First-principles data

When an Al-for-Pt substitution (AlPt) in a sheet of PtSe2 (1/12 substitution) is calculated with r²SCAN, the lattice constant a is 3.679 Å, the height between the outermost atoms is 2.774 Å, the mean distance from the doped site to its 6 nearest neighbours is 2.560 Å and the change in area per atom is -1.363 %.

When an As-for-S substitution (AsS) in a sheet of SnSSe (1/12 substitution) is calculated with r2SCAN+rVV10, the net spin moment of the cell is 1 μB and the largest spin moment on one atom is 0.411 μB.

We ran HSE06 on Ru2Pt5AgAl7 (space group Cm) and found that its density of states within about 0.4 eV of the Fermi level is 0.409 states/eV per atom.

We ran r²SCAN on a neutral Ag vacancy defect (VAg) (4-fold site) in BaAg2GaGe (space group P4/nmm) (30-atom supercell) and found that its density of states within about 0.4 eV of the Fermi level is 0.526 states/eV per atom.

When a neutral Ti vacancy (site 6 of 7) in Ti7MoCN3 (space group Cm) (36-atom cell, from the pure elements) is calculated with r2SCAN+SOC (remark: doubtful: it includes the strain energy of another functional's geometry), the defect formation energy is 4.21 eV.

When Sc3BiTe2(001) (space group Immm) (18.6-Å-thick slab) is calculated with HSE12s, the computed band gap is 0.00 eV.

We ran PBEsol on a film with its surfaces parallel to the (10-11) planes of SrZn2 (approx. thickness 14 Å, Ca instead of the outermost Sr) and found that its mean distance to the nearest neighbour is 2.760 Å, its height between the outermost atoms is 11.24 Å and its distance from a replaced site to the nearest atom of the rest of the film is 3.019 Å.

When ScAg3As2O7N (space group Cm) (close dopant pair) is calculated with MACE-MPA-0 (machine-learned potential), the interaction energy of the pair (negative for attraction) is -0.467 eV.

We ran r2SCAN+SOC on Ir3Ni5Si8 (space group Cm) and found that its density of states within about 0.4 eV of the Fermi level is 0.217 states/eV per atom.

We ran MACE-MPA-0 (machine-learned potential) on Zr4Ta2Si3C2 (space group C2) and found that its energy of mixing from Zr4Ta2C5 and Zr4Ta2Si5 in the C2/m structure is 190.5 meV/atom.

When BaSrCdPBi(100) (space group Cmc21) (9.2-Å-thick slab) is calculated with HSE06, the mean distance to the nearest neighbour is 2.852 Å, the distance between the film's outermost nuclei is 7.303 Å and the shortest distance between two atoms is 2.559 Å.

When a neutral Cd vacancy (site 4 of 4) in Mg3Cd4S6Se (space group Cm) (28-atom cell) is calculated with r²SCAN, the mean outward shift of the defect site's first shell of neighbours is 0.035 Å and the largest shift of a host atom is 0.260 Å.

As measured, CuGaTe2 (I-42d) has a band gap of 1.23 eV (chalcopyrite). We ran HSE06 on chalcopyrite CuGaTe2 (space group I-42d) and found that its computed widest gap near the Fermi level is 1.379 eV and its computed gap between filled and empty levels is 1.379 eV.

We ran GFN1-xTB (tight binding) on TiSnPt2Se8 (space group P3m1) (remark: doubtful: it relaxed to a cell whose proportions differ from the given one's by over 8%) and found that its density of states within about 0.4 eV of the Fermi level is 0.828 states/eV per atom.

When GeSe (space group Cm) is calculated with r²SCAN, the lattice constant a is 6.978 Å, the lattice constant b is 14.38 Å and the lattice constant c is 3.725 Å.

When TaAu5(110) (space group P4/mmm) (8.2-Å-thick slab) is calculated with r2SCAN+SOC (remark: doubtful: it includes the strain energy of another functional's geometry), the surface energy is 1.43 J/m2.

When Ge substituting for Al (site 2 of 7) in Ni4Cu3Al7 (space group Amm2) (7.14% Ge) is calculated with r²SCAN, the lattice constant a is 2.942 Å, the lattice constant b is 4.083 Å, the lattice constant c is 28.52 Å, the mean distance from the doped site to its 8 nearest neighbours is 2.489 Å and the change in volume per atom is 0.402 %.

When Fe6SiGe2 (space group P-62m) is calculated with r²SCAN, the lowest optical phonon at the zone centre (negative if imaginary) is 72.67 cm⁻¹.

We ran rVV10 on a Zn-for-Au substitution (ZnAu) in AuF2 (space group Cmce) (1/8 substitution) and found that its density of states within about 0.4 eV of the Fermi level is 0.437 states/eV per atom.

When Ba3ZnO4 (space group R-3c) is calculated with DD-RSH-CAM, the computed widest gap near the Fermi level is 4.717 eV and the computed gap between filled and empty levels is 4.717 eV.

Measurements on NdSF (P4/nmm) find a volume of 17.88 Å³/atom (diffraction). We ran CHGNet 0.3.0 (machine-learned potential) on PbFCl-type NdSF and found that its volume is 18.2 Å³/atom.

When ordered GaSe0.5S0.5 (space group P2/m) is calculated with GW (G0W0 from PBEsol), the computed band gap is 2.17 eV.

When ZrWMoN2 (space group Cc) is calculated with PBEsol+DMFT, the largest lasting moment of a d shell in the paramagnet is 0.092 μB and the largest instantaneous moment of a d shell is 1.718 μB.

We ran HISS on the (110) surface of Hf2NiC (space group Cmcm) (13.1 Å film) and found that its work function is 3.34 eV.